Simulation summary

Formula; Space group; System; experiment; Method; Cell volume per atom [Å³ per atom]
MnCuNaO4; P21/m; -; -; r2SCAN+U; 11.4
AgK3I4; P-421c; -; -; r2SCAN+rVV10; 36.7
PbCd4K; Cmcm; -; -; r2SCAN; 29.1
AgCuI2; P-4m2; -; -; r2SCAN+rVV10; 30.4
Li3RhZn2; P4/mmm; no spin; -; r2SCAN; 15.9
CrCuTe2; R3m; -; -; r2SCAN; 23.9
AlCu; P4/mmm; -; AlCu (C2/m): volume = 14.03 Å³/atom (diffraction); r2SCAN; 12.9
Rh3NdB; Pm-3m; -; volume = 14.92 Å³/atom (diffraction); r2SCAN; 15.1
NaMgPO4·H2O; Pmn21; -; -; r2SCAN; 10.0
barium disulfide; C2/c; -; volume = 29.04 Å³/atom (diffraction); r2SCAN+rVV10; 29.2
Ag5Cs13F19; P-1; -; -; r2SCAN; 24.1
Pb5Pd3Cs; P6/mmm; -; -; r2SCAN; 30.1